First-principles data

CrSbO₄ (space group Cmmm, #65) was studied in r2SCAN+U (remark: without scattering by spins), where its κph,a (300 K, r2SCAN+U BTE) equals 45.79 W/mK, its κ_lat,b (300 K, BTE, r²SCAN+U) equals 34.77 W/mK, its κL along c at 300 K (r2SCAN+U, phonon BTE) equals 75.64 W/mK, its r2SCAN+U Boltzmann-transport lattice thermal conductivity κl along the highest-κ direction at 300 K equals 75.64 W/mK and its directionally averaged isotopically pure lattice thermal conductivity κ_lat at 300 K from the Boltzmann transport equation with r²SCAN+U equals 52.83 W/mK.

Pb₅Ti₅O₁₄ (space group P1, #1) was studied in r2SCAN+U, where its κph,a (300 K, r2SCAN+U BTE) equals 1.72 W/mK, its κ_lat,b (300 K, BTE, r²SCAN+U) equals 2.05 W/mK, its κL along c at 300 K (r2SCAN+U, phonon BTE) equals 2.47 W/mK, its r2SCAN+U Boltzmann-transport lattice thermal conductivity κl along the highest-κ direction at 300 K equals 2.59 W/mK, its phonon mean free path at 50% cumulative lattice thermal conductivity at 300 K (BTE, r2SCAN+U) equals 16.1 nm and its directionally averaged isotopically pure lattice thermal conductivity κ_lat at 300 K from the Boltzmann transport equation with r²SCAN+U equals 2.06 W/mK.

Within r2SCAN+U, Cu₅V₂O₁₀ (space group P1̄, #2) (remark: without scattering by spins) is found to have a κph,a (300 K, r2SCAN+U BTE) of 2.34 W/mK, a κ_lat,b (300 K, BTE, r²SCAN+U) of 1.61 W/mK, a κL along c at 300 K (r2SCAN+U, phonon BTE) of 2.18 W/mK, a r2SCAN+U Boltzmann-transport lattice thermal conductivity κl along the highest-κ direction at 300 K of 3.03 W/mK and a directionally averaged isotopically pure lattice thermal conductivity κ_lat at 300 K from the Boltzmann transport equation with r²SCAN+U of 2.15 W/mK.

Within r2SCAN+U+rVV10, Mg₂MnF₆ (space group P3̄1m, #162) (remark: without scattering by spins) is found to have a κph,a (300 K, r2SCAN+U BTE) of 9.24 W/mK, a κ_lat,b (300 K, BTE, r²SCAN+U) of 9.24 W/mK, a κL along c at 300 K (r2SCAN+U, phonon BTE) of 7.31 W/mK, a directionally averaged isotopically pure lattice thermal conductivity κ_lat at 300 K from the Boltzmann transport equation with r²SCAN+U of 8.63 W/mK and a r2SCAN+U Boltzmann-transport lattice thermal conductivity κl along the highest-κ direction at 300 K of 9.24 W/mK.

Within r2SCAN+U, MgFeGe₂O₆ (space group C2/c, #15) (remark: without scattering by spins) is found to have a κph,a (300 K, r2SCAN+U BTE) of 9.09 W/mK, a κ_lat,b (300 K, BTE, r²SCAN+U) of 8.45 W/mK, a κL along c at 300 K (r2SCAN+U, phonon BTE) of 12.84 W/mK, a r2SCAN+U Boltzmann-transport lattice thermal conductivity κl along the highest-κ direction at 300 K of 13.80 W/mK and a directionally averaged isotopically pure lattice thermal conductivity κ_lat at 300 K from the Boltzmann transport equation with r²SCAN+U of 10.46 W/mK.

MoF₃ (space group R3̄c, #167) was studied in r2SCAN+U (remark: without scattering by spins), where its κph,a (300 K, r2SCAN+U BTE) equals 7.32 W/mK, its κ_lat,b (300 K, BTE, r²SCAN+U) equals 7.32 W/mK, its κL along c at 300 K (r2SCAN+U, phonon BTE) equals 12.78 W/mK, its r2SCAN+U Boltzmann-transport lattice thermal conductivity κl along the highest-κ direction at 300 K equals 12.78 W/mK and its directionally averaged isotopically pure lattice thermal conductivity κ_lat at 300 K from the Boltzmann transport equation with r²SCAN+U equals 9.21 W/mK.

Cu₁₁Nb₆O₂₆ (space group P1̄, #2) was studied in r2SCAN+U (remark: without scattering by spins), where its κph,a (300 K, r2SCAN+U BTE) equals 3.04 W/mK, its κ_lat,b (300 K, BTE, r²SCAN+U) equals 2.61 W/mK, its κL along c at 300 K (r2SCAN+U, phonon BTE) equals 3.66 W/mK, its r2SCAN+U Boltzmann-transport lattice thermal conductivity κl along the highest-κ direction at 300 K equals 3.67 W/mK and its directionally averaged isotopically pure lattice thermal conductivity κ_lat at 300 K from the Boltzmann transport equation with r²SCAN+U equals 3.08 W/mK.

BaCr2O6 (space group Cmcm) was studied in r2SCAN+U (remark: without scattering by spins), where its κph,a (300 K, r2SCAN+U BTE) equals 0.82 W/mK, its κ_lat,b (300 K, BTE, r²SCAN+U) equals 1.10 W/mK, its κL along c at 300 K (r2SCAN+U, phonon BTE) equals 3.80 W/mK, its r2SCAN+U Boltzmann-transport lattice thermal conductivity κl along the highest-κ direction at 300 K equals 3.80 W/mK and its directionally averaged isotopically pure lattice thermal conductivity κ_lat at 300 K from the Boltzmann transport equation with r²SCAN+U equals 1.93 W/mK.

Within r2SCAN+U, MgNi₂F₆ (space group P3̄1m, #162) (remark: without scattering by spins) is found to have a κph,a (300 K, r2SCAN+U BTE) of 11.92 W/mK, a κ_lat,b (300 K, BTE, r²SCAN+U) of 11.92 W/mK, a κL along c at 300 K (r2SCAN+U, phonon BTE) of 9.64 W/mK, a r2SCAN+U Boltzmann-transport lattice thermal conductivity κl along the highest-κ direction at 300 K of 11.92 W/mK and a directionally averaged isotopically pure lattice thermal conductivity κ_lat at 300 K from the Boltzmann transport equation with r²SCAN+U of 11.33 W/mK.

Li₂NiO₃ (space group C2/m, #12) was studied in r2SCAN+U, where its κph,a (300 K, r2SCAN+U BTE) equals 15.53 W/mK, its κ_lat,b (300 K, BTE, r²SCAN+U) equals 13.98 W/mK, its κL along c at 300 K (r2SCAN+U, phonon BTE) equals 8.88 W/mK, its r2SCAN+U Boltzmann-transport lattice thermal conductivity κl along the highest-κ direction at 300 K equals 15.53 W/mK, its phonon mean free path at 50% cumulative lattice thermal conductivity at 300 K (BTE, r2SCAN+U) equals 25.2 nm and its directionally averaged isotopically pure lattice thermal conductivity κ_lat at 300 K from the Boltzmann transport equation with r²SCAN+U equals 12.76 W/mK.

Sm2MnTiO6 (space group P21/c) was studied in r2SCAN+U (remark: without scattering by spins), where its κph,a (300 K, r2SCAN+U BTE) equals 3.88 W/mK, its κ_lat,b (300 K, BTE, r²SCAN+U) equals 3.74 W/mK, its κL along c at 300 K (r2SCAN+U, phonon BTE) equals 3.64 W/mK, its r2SCAN+U Boltzmann-transport lattice thermal conductivity κl along the highest-κ direction at 300 K equals 4.08 W/mK and its directionally averaged isotopically pure lattice thermal conductivity κ_lat at 300 K from the Boltzmann transport equation with r²SCAN+U equals 3.85 W/mK.

Within r2SCAN+U, Ca₂Ni₃O₈ (space group C2/m, #12) is found to have a κph,a (300 K, r2SCAN+U BTE) of 15.19 W/mK, a κ_lat,b (300 K, BTE, r²SCAN+U) of 21.10 W/mK, a κL along c at 300 K (r2SCAN+U, phonon BTE) of 23.46 W/mK, a r2SCAN+U Boltzmann-transport lattice thermal conductivity κl along the highest-κ direction at 300 K of 23.61 W/mK, a phonon mean free path at 50% cumulative lattice thermal conductivity at 300 K (BTE, r2SCAN+U) of 72.4 nm and a directionally averaged isotopically pure lattice thermal conductivity κ_lat at 300 K from the Boltzmann transport equation with r²SCAN+U of 20.24 W/mK.

W₃TeO₁₂ (space group P1, #1) was studied in r2SCAN+U, where its κph,a (300 K, r2SCAN+U BTE) equals 11.48 W/mK, its κ_lat,b (300 K, BTE, r²SCAN+U) equals 12.40 W/mK, its κL along c at 300 K (r2SCAN+U, phonon BTE) equals 11.07 W/mK, its r2SCAN+U Boltzmann-transport lattice thermal conductivity κl along the highest-κ direction at 300 K equals 12.91 W/mK, its phonon mean free path at 50% cumulative lattice thermal conductivity at 300 K (BTE, r2SCAN+U) equals 27.1 nm and its directionally averaged isotopically pure lattice thermal conductivity κ_lat at 300 K from the Boltzmann transport equation with r²SCAN+U equals 11.69 W/mK.

Within r2SCAN+U, double perovskite CaMnTi₂O₆ (space group P4₂mc, #105) (remark: without scattering by spins) is found to have a κph,a (300 K, r2SCAN+U BTE) of 3.92 W/mK, a κ_lat,b (300 K, BTE, r²SCAN+U) of 3.92 W/mK, a κL along c at 300 K (r2SCAN+U, phonon BTE) of 3.29 W/mK, a r2SCAN+U Boltzmann-transport lattice thermal conductivity κl along the highest-κ direction at 300 K of 3.92 W/mK and a directionally averaged isotopically pure lattice thermal conductivity κ_lat at 300 K from the Boltzmann transport equation with r²SCAN+U of 3.73 W/mK.

Within r2SCAN+U, rhombohedral BiFeO₃ (space group R3c, #161) (remark: without scattering by spins) is found to have a κph,a (300 K, r2SCAN+U BTE) of 3.88 W/mK, a κ_lat,b (300 K, BTE, r²SCAN+U) of 3.88 W/mK, a κL along c at 300 K (r2SCAN+U, phonon BTE) of 3.76 W/mK, a r2SCAN+U Boltzmann-transport lattice thermal conductivity κl along the highest-κ direction at 300 K of 3.88 W/mK and a directionally averaged isotopically pure lattice thermal conductivity κ_lat at 300 K from the Boltzmann transport equation with r²SCAN+U of 3.84 W/mK. In the lab, it shows a thermal conductivity of 2.17 W/(m K) (295 K, optothermal Raman thermometry).

ZnCrP₂O₇ (space group P1̄, #2) was studied in r2SCAN+U (remark: without scattering by spins), where its κph,a (300 K, r2SCAN+U BTE) equals 2.71 W/mK, its κ_lat,b (300 K, BTE, r²SCAN+U) equals 3.35 W/mK, its κL along c at 300 K (r2SCAN+U, phonon BTE) equals 2.23 W/mK, its r2SCAN+U Boltzmann-transport lattice thermal conductivity κl along the highest-κ direction at 300 K equals 3.41 W/mK and its directionally averaged isotopically pure lattice thermal conductivity κ_lat at 300 K from the Boltzmann transport equation with r²SCAN+U equals 2.77 W/mK.